| Crystal | Space group | Case | Theory | Remark | Result | experimental value |
|---|---|---|---|---|---|---|
| rock salt silver chloride | - | (001)-oriented surface, film thickness 10.9 Å | r2SCAN | - | calculated band gap 1.62 eV | bulk AgCl (Fm-3m): band gap = 3.2 eV (indirect) |
| In₃PAs₂ | Imm2 | (010)-oriented surface, film thickness 12.7 Å | HSE06 | - | electron affinity 3.73 eV | - |
| VZr₂N₃ | P3̄m1 | - | PET-OMat-S (machine-learned potential) | - | elastic constant C44 161.3 GPa; Poisson's ratio (Hill average) 0.275 | - |
| IrBa₂O₄ | I4/mmm | - | r2SCAN | - | density of states within about 0.4 eV of the Fermi level 0.428 states/eV per atom | - |
| ordered Sb₂Se₁.₅Te₁.₅ | - | P dopant on a Te site (site 3 of 3) in a sheet, 1 in every 6 substituted | r2SCAN | doubtful | substitution energy 1.26 eV | - |
| ordered PbSnSTe₀.₇₅Se₀.₂₅ | I4/mmm | - | LDA | - | formation energy -0.40 eV/atom | - |
| L12 MnNi3 | Pm-3m | neutral C interstitial, 32-atom cell | PBE | - | largest shift of a host atom 0.077 Å | - |
| Ga2NP | P3m1 | Se substituting for P, 1 in 9 | r2SCAN | - | lattice constant a 3.533 Å; lattice constant c 5.862 Å; mean distance from the doped site to its 4 nearest neighbours 2.425 Å; change in volume per atom 1.509 % | - |
| Hg₃Li | P6₃/mmc | Zn dopant on a Li site, 1 in every 6 substituted | PET-OMat-S (machine-learned potential) | - | substitution energy 1.14 eV | - |
| GeSb₂S₂Te₂ | R3m | ultrathin sheet, 1-layer | LDA | doubtful | electron affinity 5.00 eV | - |
| L10 HgPd | - | Ga dopant on a Hg site, 1 in every 16 substituted | PBEsol | - | lattice constant a 3.016 Å; lattice constant c 3.723 Å; mean distance from the doped site to its 12 nearest neighbours 2.825 Å; change in volume per atom -0.837 % | - |
| SiGe5C6 | P31m | B substituting for C (site 2 of 3), 1 in 18 | PET-OMAD-S (machine-learned potential) | - | substitution energy 0.74 eV | - |
| GeSb₂STe₃ | - | neutral Sb-on-S antisite defect in a sheet, cell size N_atoms = 28 | HSE06 | doubtful | net spin moment of the cell 0.988 μB | - |
| rock salt titanium carbide | Fm3̄m | (110)-oriented surface, film thickness 15.3 Å | vdW-DF2 | doubtful: it includes the strain energy of another functional's geometry | surface energy 3.30 J/m2 | TiC (Fm-3m): mean surface energy = 1.19 J/m² (polycrystal) |
| 2H-tantalum disulfide | P6₃/mmc | ultrathin sheet, 1-layer | r2SCAN | - | density of states within about 0.2 eV of the Fermi level 0.723 states/eV per atom | - |
| AgNaK₄Cl₆ | Cmmm | - | PBE | doubtful: the cell and its end members may not have kept one structure | energy of mixing from K2NaCl3 and K2AgCl3 in the I4/mmm structure -1.071 meV/atom | - |
| Co₅Ru | P2/m | - | PBE | - | volume 11.5 Å³/atom | - |
| AlCuNi | F4̄3m | (110)-oriented surface, film thickness 5.9 Å | LDA | - | density of states within about 0.2 eV of the Fermi level 0.357 states/eV per atom | - |
| SnGaCa₂ | Amm2 | neutral Ga-on-Sn antisite defect, cell size N_atoms = 28 | PBEsol | - | density of states within about 0.4 eV of the Fermi level 0.447 states/eV per atom | - |
| gamma-sodium aluminate | - | - | PBEsol | - | formation energy -2.63 eV/atom | NaAlO2 (Pna21): formation enthalpy = -1136 kJ/mol (298 K) |
| MoNb₂CN₂ | P6̄m2 | (112̄0)-oriented surface, film thickness 5.9 Å | rev-vdW-DF2 | - | density of states within about 0.2 eV of the Fermi level 0.648 states/eV per atom | - |
| SnSi5 | P3m1 | - | HSE06@PBE | - | calculated band gap 0.61 eV | - |
| AlIn₂Sb₃ | I4̄m2 | (100)-oriented surface, film thickness 4.6 Å | r2SCAN | - | mean distance to the nearest neighbour 2.717 Å; distance between the film's outermost nuclei 3.462 Å; shortest distance between two atoms 2.622 Å | - |
| hR6-calcium disilicide | - | - | PBE+D3(BJ) | - | density of states within about 0.4 eV of the Fermi level 0.183 states/eV per atom | - |
| AlBSb₂ | R3m | (112̄0)-oriented surface, film thickness 6.0 Å | r2SCAN | - | calculated band gap 0.00 eV | - |
| ordered ZnS₀.₄Se₀.₄Te₀.₂ | Imm2 | - | r²SCAN+D3(BJ) | - | calculated smallest direct gap 1.678 eV | - |
| ordered Sn₀.₅Si₀.₅O₂ | Cmmm | (010)-oriented surface, film thickness 12.9 Å | HSE06@PBE | - | electron affinity 5.33 eV | - |
| Fe | Fm-3m | (111) surface, 15.7 Å film | LDA | doubtful: it includes the strain energy of another functional's geometry | surface energy 3.33 J/m2 | Fe (phase not stated): mean surface energy = 2.08 J/m² (at melting point) |
| 1T-platinum diselenide | P3̄m1 | - | PBE+D3(BJ) | - | volume 19.7 Å³/atom | volume = 20.18 Å³/atom (diffraction) |
| MgCu2-type Ni₂Sc | - | Fe dopant on a Ni site, 1 in every 16 substituted | PBEsol | - | density of states within about 0.4 eV of the Fermi level 0.826 states/eV per atom; spin polarisation near the Fermi level -9.93 %; net spin moment of the cell 2.263 μB; largest spin moment on one atom 1.923 μB | - |
| Sn2GeSeTe2 | P3m1 | (11-20) surface, 4.3 Å film | PBE | - | ionization potential 4.75 eV | - |
| cadmium chloride | R3̄m | - | PBE+D3(BJ) | - | formation energy -1.21 eV/atom | formation enthalpy = -391.5 kJ/mol (298 K) |